Simulation summary

Crystal & Space group & Case & Theory & Result & experiment \\
\hline
Zr$_3$SiO$_8$ & I$\bar{4}$2m, no. 121 & compare: elements & DFT-PBEsol & volume in PBEsol 10.61 Å³ per atom; formation energy in PBEsol -3.333 eV per atom & - \\
V$_4$GaC$_2$ & Cmcm, no. 63 & compare: mixture & DFT-PBEsol & volume in PBEsol 10.99 Å³ per atom; formation energy in PBEsol -0.512 eV per atom; largest moment on an atom in PBEsol 0.00 μB & - \\
CaPd$_2$As$_2$ & I4/mmm, no. 139 & compare: mixture & DFT-PBEsol & volume in PBEsol 18.55 Å³ per atom; formation energy in PBEsol -0.767 eV per atom & - \\
BaSi & Cmcm & compare: elements & DFT-PBEsol & volume in PBEsol 30.05 Å³ per atom; formation energy in PBEsol -0.499 eV per atom & volume 30.97 Å³/atom (diffraction), formation enthalpy -100.2 kJ/mol (powder, Knudsen effusion vapour pressures) \\